We ran PBE on ZrSi₅N₈ (Pm) (biaxially strained by -0.8% in the (100) plane) and found that its unit-cell parameter a is 7.846 Å, its cell parameter along the b axis is 2.980 Å, its c-axis length is 7.818 Å, its mass per unit volume is 3.524 g/cm3, its mean nearest-neighbor separation is 1.757 Å and its smallest first-neighbour distance of nitrogen is 1.689 Å.

We ran PBE on KSbO3 (R-3) and found that its unit-cell parameter a is 5.480 Å, its c-axis length is 18.59 Å, its mass per unit volume is 4.304 g/cm3 and its mean nearest-neighbor separation is 2.146 Å. Experimentally, it has a = 5.361, c = 18.211 Å (diffraction).

When Mo2S3Se (C2/m) is calculated with PBE+D3(BJ), the unit-cell parameter a is 25.15 Å, the cell parameter along the b axis is 3.180 Å, the c-axis length is 5.503 Å, the mass per unit volume is 5.667 g/cm3, the mean nearest-neighbor separation is 2.419 Å and the lattice angle β of the conventional cell is 102.2 deg.

We ran PBEsol on orthorhombic MgGeN₂ (uniaxial strain ∥ [001]: +1.5%) and found that its unit-cell parameter a is 5.488 Å, its cell parameter along the b axis is 6.590 Å, its c-axis length is 5.251 Å, its mass per unit volume is 4.370 g/cm3, its mean nearest-neighbor separation is 1.916 Å and its smallest first-neighbour distance of germanium is 1.858 Å. Experiment gives MgGeN2 (Pna21) a = 5.502, b = 6.625, c = 5.184 Å (293 K, powder XRD, on the paper's own axes). Experiment gives unstrained MgGeN2 (Pna21) a density of 4.41 g/cm³ (X-ray density, X-ray powder diffraction).

We ran PBEsol on thortveitite-type Mg2As2O7 (C2/m) and found that its unit-cell parameter a is 6.474 Å, its cell parameter along the b axis is 8.614 Å, its c-axis length is 4.801 Å, its mass per unit volume is 3.945 g/cm3, its mean nearest-neighbor separation is 1.766 Å and its lattice angle β of the conventional cell is 102.5 deg. In experiments on it, a = 6.567, b = 8.524, c = 4.739 Å (X-ray diffraction, on the paper's own axes) and the density is 4.004 g/cm³ (thortveitite type, X-ray density).

When InAl2As3 (Imm2) is calculated with PBE, the unit-cell parameter a is 4.151 Å, the cell parameter along the b axis is 12.45 Å, the c-axis length is 5.875 Å, the mass per unit volume is 4.306 g/cm3 and the mean nearest-neighbor separation is 2.505 Å.

We ran LDA on Ga₅P₂As₃ (I4̄m2) (biaxially strained by -0.8% in the (001) plane) and found that its unit-cell parameter a is 3.878 Å, its c-axis length is 27.77 Å, its mass per unit volume is 5.053 g/cm3, its mean nearest-neighbor separation is 2.373 Å, its smallest first-neighbour distance of phosphorus is 2.351 Å and its longest P bond length in the first coordination shell is 2.351 Å.

We ran PBEsol on RhCo (P3m1) and found that its unit-cell parameter a is 2.603 Å, its c-axis length is 8.272 Å, its mass per unit volume is 11.07 g/cm3, its mean nearest-neighbor separation is 2.485 Å, its smallest first-neighbour distance of cobalt is 2.410 Å and its longest Co bond length in the first coordination shell is 2.603 Å.

When SnSi2CGe2 (P3m1) (-2% uniaxial strain along [0001]) is calculated with r2SCAN, the unit-cell parameter a is 3.806 Å, the c-axis length is 18.48 Å, the mass per unit volume is 4.757 g/cm3, the mean nearest-neighbor separation is 2.206 Å, the smallest first-neighbour distance of carbon is 1.882 Å and the longest C bond length in the first coordination shell is 1.888 Å.

We ran PBE+U on KNbV₂O₈ (R3̄) and found that its unit-cell parameter a is 5.428 Å and its c-axis length is 24.42 Å.

When GeSb₂S₂Te₂ (R3m) is calculated with rVV10, the unit-cell parameter a is 4.146 Å, the c-axis length is 39.41 Å, the mass per unit volume is 5.394 g/cm3 and the mean nearest-neighbor separation is 2.852 Å.

We ran LDA on K₄CdP₂ (R3̄m) (uniaxial strain ∥ [0001]: +2%) and found that its unit-cell parameter a is 5.490 Å, its c-axis length is 27.01 Å, its mass per unit volume is 2.337 g/cm3, its mean nearest-neighbor separation is 2.871 Å, its smallest first-neighbour distance of phosphorus is 2.382 Å and its longest P bond length in the first coordination shell is 2.382 Å. Experiment gives unstrained K4CdP2 (R-3m) a = 5.681 Å (single crystal, single-crystal X-ray diffraction).

We ran PBEsol on Na₃LiS₄ (P3̄m1) (biaxially strained by -2.4% in the (0001) plane) and found that its unit-cell parameter a is 4.270 Å, its c-axis length is 9.851 Å, its mass per unit volume is 2.180 g/cm3, its mean nearest-neighbor separation is 2.466 Å, its smallest first-neighbour distance of sodium is 2.691 Å and its longest Na bond length in the first coordination shell is 2.881 Å.

We ran PBE on HoMn₃InSe₆ (P1) and found that its unit-cell parameter a is 7.314 Å, its cell parameter along the b axis is 7.400 Å and its c-axis length is 7.708 Å.

When a 2D slab of Sn₃Se₅S is calculated with PBE, the unit-cell parameter a is 6.640 Å, the mean nearest-neighbor separation is 2.682 Å and the separation of the outermost nuclei along the surface normal is 3.204 Å.

We ran PBE on Ho₃Ag₃Mn₂S₈ (P4̄) and found that its unit-cell parameter a is 5.728 Å and its c-axis length is 12.21 Å.

When CoNi₄Si₁₀ (C2/m) is calculated with PBE, the unit-cell parameter a is 12.69 Å, the cell parameter along the b axis is 3.833 Å, the c-axis length is 9.382 Å, the mass per unit volume is 4.809 g/cm3, the mean nearest-neighbor separation is 2.330 Å and the lattice angle β of the conventional cell is 119.6 deg.

We ran PBEsol on a 2D slab of Hf₃ZrSSe₇ and found that its unit-cell parameter a is 3.705 Å, its cell parameter along the b axis is 12.82 Å, its mean nearest-neighbor separation is 2.626 Å and its separation of the outermost nuclei along the surface normal is 3.205 Å.

We ran rVV10 on WMoTe₄ (P2₁/m) (biaxially strained by -1.2% in the (001) plane) and found that its unit-cell parameter a is 6.315 Å, its cell parameter along the b axis is 3.518 Å, its c-axis length is 14.43 Å, its mass per unit volume is 8.185 g/cm3, its mean nearest-neighbor separation is 2.782 Å and its smallest first-neighbour distance of tellurium is 2.739 Å.

When Al₂BN₃ (P3m1) (P = 2 GPa) is calculated with r2SCAN, the unit-cell parameter a is 2.941 Å, the c-axis length is 14.26 Å, the mass per unit volume is 3.321 g/cm3, the mean nearest-neighbor separation is 1.714 Å, the smallest first-neighbour distance of nitrogen is 1.513 Å and the longest N bond length in the first coordination shell is 1.886 Å.

When Li₂GeTeO₆ (R3) (biaxially strained by +1% in the (0001) plane) is calculated with PBE, the unit-cell parameter a is 5.111 Å, the c-axis length is 13.17 Å, the mass per unit volume is 5.186 g/cm3, the mean nearest-neighbor separation is 1.937 Å, the smallest first-neighbour distance of lithium is 1.995 Å and the longest Li bond length in the first coordination shell is 2.223 Å. When unstrained Li2GeTeO6 (R3) is measured, a = 4.996, c = 14.335 Å (single crystal, 273 K, single-crystal X-ray diffraction).

When Co₂ZrSi₂ (I4/mmm) is calculated with PBEsol, the unit-cell parameter a is 3.705 Å, the c-axis length is 9.584 Å, the mass per unit volume is 6.698 g/cm3, the mean nearest-neighbor separation is 2.350 Å, the smallest first-neighbour distance of cobalt is 2.221 Å and the longest Co bond length in the first coordination shell is 2.221 Å.

We ran PBEsol on Al₄AsP₃ (P4̄3m) and found that its unit-cell parameter a is 5.522 Å, its mass per unit volume is 2.719 g/cm3 and its mean nearest-neighbor separation is 2.385 Å.

We ran PBEsol on CaCo₂SnO₆ (R32) (P = 3 GPa) and found that its unit-cell parameter a is 5.245 Å, its c-axis length is 12.15 Å, its mass per unit volume is 6.412 g/cm3, its mean nearest-neighbor separation is 1.932 Å, its smallest first-neighbour distance of tin is 2.065 Å and its longest Sn bond length in the first coordination shell is 2.065 Å.